DFT results

| Crystal | Symmetry | Case | Method | Result | lab value |
|---|---|---|---|---|---|
| BaYbMg3F10 | P21/c | - | r2SCAN meta-GGA | net magnetization 0.00 μB per atom | - |
| Cu$_{2}$ThP$_{2}$ | P$\bar{3}$m1 | - | r²SCAN+rVV10 | atomic volume 17.9 A^3/atom | volume 18.18 Å³/atom (diffraction) |
| Pt$_{3}$CaO$_{6}$ | Immm | - | r²SCAN, quasi-harmonic to first order | mean linear thermal expansion coefficient at 300 K from r2SCAN 7.4 ppm/K; linear thermal expansivity α averaged from 300 K to 1000 K using the r2SCAN meta-GGA 9.4 ppm/K; average Grüneisen parameter at 300 K (r2SCAN) 1.56; α$_{V}$ B$_{T}$ (300 K, r²SCAN) 4.35 MPa/K | - |
| ordered In$_{0.5}$Ga$_{0.5}$F$_{3}$ | R$\bar{3}$ | - | r2SCAN meta-GGA | net magnetization 0.00 μB per atom | - |
| Al$_{2}$GaAg | R$\bar{3}$m | - | G0W0 from r²SCAN | G0W0 quasiparticle lifetime of electrons 2 eV above the Fermi level 14.0 fs; G0W0 electron inelastic mean free path at 2 eV 19.0 nm; G0W0 electron inelastic mean free path at 5 eV 4.1 nm; τ$_{h}$ at 2 eV (G₀W₀) 14.5 fs; hole λ$_{inel}$ (2 eV, G₀W₀) 15.1 nm | - |
| TlCsGe$_{2}$Te$_{4}$ | P2$_{1}$/c | temperature: 300 | Boltzmann equation in r²SCAN+rVV10 | mean phonon thermal conductivity κ$_{ph}$ at 300 K calculated using r2SCAN with van der Waals corrections 0.36 W/m·K; 300 K lattice thermal conductivity (LTC) in the lowest-κ direction from r2SCAN Boltzmann transport calculations 0.28 W/m·K; highest-to-lowest directional ratio of lattice thermal conductivity κ$_{l}$ at 300 K obtained by solving the BTE with r2SCAN force constants 1.63; average frequency-normalised phonon linewidth at 300 K (Boltzmann transport, r2SCAN) 3.45 %; off-diagonal fraction κ$_{OD}$/κ$_{L}$ at 300 K (BTE, r2SCAN) 27.19 % | - |
| TiNb4MoAlSn | Pmm2 | - | r2SCAN meta-GGA | bulk modulus B$_{0}$ 166 GPa | - |
| ErBiV2W2O12 | P21 | temperature: 300 | Boltzmann equation in r²SCAN+U | r2SCAN+U average phonon linewidth-to-frequency ratio at 300 K 2.1 %; coherence fraction κ$_{C}$/κ$_{L}$ at 300 K (r2SCAN+U, BTE) 16.33 % | - |
| Ag3In8Ga | P422 | - | r2SCAN meta-GGA | bulk modulus B$_{0}$ 56 GPa | - |
| Ru$_{2}$TaTi | Fm$\bar{3}$m | (221) surface | DFT (PBEsol) | workfunction 4.16 eV | - |
| α-RuP$_{4}$ | - | - | HSE06 hybrid DFT | calculated E$_{gap}$ 1.49 eV | band gap 0.38 eV (r, CdP4 type, powder, 300 to 500 K, thermal gap, twice the resistivity activation energy, resistivity vs temperature) |
| W$_{2}$V$_{2}$BiTbO$_{12}$ | P2$_{1}$ | temperature: 300 | Boltzmann equation in r²SCAN+U | r2SCAN+U average phonon linewidth-to-frequency ratio at 300 K 2.1 %; coherence fraction κ$_{C}$/κ$_{L}$ at 300 K (r2SCAN+U, BTE) 17.92 % | - |
| Ta$_{4}$Ti$_{4}$C$_{5}$N$_{3}$ | R$\bar{3}$m | - | r2SCAN meta-GGA | shear modulus 213 GPa; modulus of elasticity in tension 520 GPa | - |
| Ir3OsP3Te3Se2 | R3 | - | r²SCAN+rVV10 | atomic volume 18.3 A^3/atom | - |
| Sc3ZnN | Pm-3m | - | r2SCAN meta-GGA | density 4.21 g/cc; E$_{hull}$ (compound itself excluded from the hull) 11 meV per atom; E$_{coh}$ 4.77 eV per atom; density of states at the Fermi level 0.23 per eV per atom | - |
| BaCsP | Pnma | temperature: 300, mass of: Cs, mass: 300.0 | Boltzmann equation in r²SCAN+rVV10, with Cs's mass set to 300 | coherence fraction κ$_{C}$/(κ$_{P}$ + κ$_{C}$) at 300 K from r2SCAN BTE calculations with one element's mass modified 5.77 %; 4-phonon to total scattering rate ratio τ$_{4ph}$⁻¹/τ$_{tot}$⁻¹ for heat-carrying modes with one element's mass rescaled (phonon BTE, r2SCAN, 300 K) 14.8 %; mean free path above which phonons carry half of the heat at 300 K (Boltzmann transport equation, r²SCAN, altered mass for one element) 44.8 nm; κ$_{L}$ along a at 300 K (BTE, r2SCAN, one element's mass modified) 0.96 W/m·K; b-direction κ$_{ph}$ at 300 K from the Peierls–Boltzmann equation at the r²SCAN level, with one element assigned a different atomic mass 1.36 W/m·K; κ$_{ph}$ ∥ c (300 K, phonon BTE, DFT-r2SCAN, modified mass for one element) 1.19 W/m·K | - |
| MoBiN$_{3}$ | R3c | - | r2SCAN meta-GGA | formation energy 0.14 eV per atom | - |
| Rh6VO4(PO4)5 | C2 | - | r2SCAN meta-GGA | atomic volume 12.4 A^3/atom | - |
| AlSn6O8 | F-43m | - | r2SCAN meta-GGA | formation energy -1.63 eV per atom | - |
| Sn$_{2}$Se$_{3}$ | Pnma | - | r²SCAN+rVV10 | net magnetization 0.00 μB per atom | - |
| AlTi$_{4}$C$_{3}$ | P6$_{3}$/mmc | (0001) surface | r2SCAN meta-GGA | E$_{surf}$ 2.13 J/m2 | - |
| MnNiAl4 | I41/amd | - | r2SCAN meta-GGA | bulk modulus B$_{0}$ 122 GPa | - |
| CdF$_{2}$ | P4$_{2}$/mnm | - | HSE06 hybrid DFT | calculated direct gap E$_{g}$^dir 4.97 eV | CdF2 (Fm-3m): smallest direct gap 8.7 eV |
| Hg$_{5}$Pd$_{3}$Na | P6/mmm | - | r2SCAN meta-GGA | formation energy -0.22 eV per atom | - |